Calculations on Bi2NbVO8 (I-4m2) with DFT-PBEsol yield a ΔE_f of -2.03 eV per atom. With SevenNet-0 (machine-learned potential), we obtain for the rock-salt YN (110) surface (Fm-3m) (6.9 Å thick film) a surface energy σ of 1.70 J/m^2. Calculations on the MoAlB MAB phase (001) surface (9.3 Å thick film) with PET-OMat-S (machine-learned potential) yield a surface energy σ of 2.67 J/m^2. Calculations on the CuPt-ordered In2PAs (11-20) surface (6.3 Å thick film) with DFT (LDA) (remark: doubtful: it includes the strain energy of another functional's geometry) yield a surface energy σ of 0.75 J/m^2. Calculations on In4AlAs5 (Cm) with PET-OMat-S (machine-learned potential) yield a G_Hill of 27.77 GPa, a VRH Young's modulus of 70.57 GPa, a ν (Hill average) of 0.271, an empirically estimated Vickers hardness of 4.193 GPa, a speed of sound (longitudinal, polycrystalline) of 4.180 km s⁻¹ and a polycrystalline transverse sound velocity of 2.343 km s⁻¹. With DFT-PBE, we obtain for an In(Pb) center in PbS2 (Ibam) (25% In-doped, under +1% (100) epitaxial strain) a computed energy gap between occupied and unoccupied states of 0.000 eV. Calculations on a sheet of InGaSeTe (R3m) (2-layer) with PBE+D3(BJ) yield a hole eff. mass (directional harmonic avg.) of 0.225 m0. With DFT-PBEsol, we obtain for the (001) surface of ZrB12 (Fm-3m) (7.4 Å film) an average nearest-neighbour interatomic distance of 1.741 Å, a film thickness (nucleus to nucleus) of 6.076 Å and a minimum nearest-neighbour distance of 1.645 Å. Calculations on NiFe (P-6m2) with EAM (force field) yield a cell volume per atom of 10.6 Å^3/atom. Experiment gives NiFe (P4/mmm) a volume of 11.49 Å³/atom (diffraction). Calculations on a neutral N vacancy in wurtzite GaN (P63mc) (36-atom cell) with PBE+D3(BJ) (remark: doubtful) yield a net spin magnetisation per cell of 0.412 μ_B and a maximum spin magnetic moment on a single atom of 0.052 μ_B. With WC, we obtain for PtSn4 (Ccce) a density of states within about 0.2 eV of the Fermi energy of 0.340 states/eV per atom. With PET-MAD-S 1.6 (machine-learned potential), we obtain for Pb substituting for Ag in AgAlSe2 (I212121) (under -1.5% of biaxial strain in the (100) plane, 1 in 8) a substitution energy of 0.73 eV. Calculations on a sheet of ZrS2 with DFT-PBEsol yield a length of lattice vector a of 3.628 Å, an average nearest-neighbour interatomic distance of 2.547 Å, an out-of-plane distance between the outermost atoms of 2.899 Å and a mean bond length at the S site for 3-fold coordination of 2.547 Å. Calculations on InN (F-43m) with PET-OMat-S (machine-learned potential) yield a cell volume per atom of 16.1 Å^3/atom. When InN (P63mc) is measured, the volume is 15.39 Å³/atom (diffraction). With PBE+D3(BJ), we obtain for a Bi(Si) center in ZnSiN2 (P3m1) ((0001) biaxial strain ε_∥ = +1.2% (ordered-cell indexing), 1 of 9 sublattice sites) (remark: doubtful: it includes the strain energy of another functional's geometry) a substitution energy of 3.91 eV. With DFT-PBE, we obtain for the beta-Sn3N4 (0001) surface (8.7 Å thick film) a surface energy σ of 1.52 J/m^2. With DFT-PBE, we obtain for WRuO4 (Cmmm) an incompressibility of 249 GPa. Calculations on a sheet of 1T-HfSe2 (P-3m1) (4 layers) with r²SCAN+D3(BJ) yield a valence band maximum below the vacuum level of 5.87 eV. With DFT-PBEsol, we obtain for the (010) surface of Pt2GeSi (P21/m) (5.5 Å film) a density of states within about 0.2 eV of the Fermi energy of 0.450 states/eV per atom. With DFT-PBE, we obtain for WMoO6 (Pmn2_1) an effective mass of electrons of 0.76 m0. With DFT-r2SCAN, we obtain for the (001) surface of Ta2NbC3 (Immm) (9.4 Å film) a surface energy σ of 3.51 J/m^2. With DFT-PBE, we obtain for Hf4CN (Cmmm) a length of lattice vector a of 7.597 Å, a b of 7.614 Å, a cell parameter along the c axis of 3.305 Å, a density of 12.86 g/cc, an average nearest-neighbour interatomic distance of 2.253 Å and a minimum nearest-neighbour distance of 2.251 Å. Calculations on the hcp Hf (11-20) surface (P6_3/mmc) (9.6 Å thick film) with optB88-vdW (remark: doubtful: it includes the strain energy of another functional's geometry) yield a surface energy σ of 2.09 J/m^2. With DFT-r2SCAN, we obtain for Ti4CrMoN6 (C2/m) a net magnetic moment μ of 0.18 μB per atom.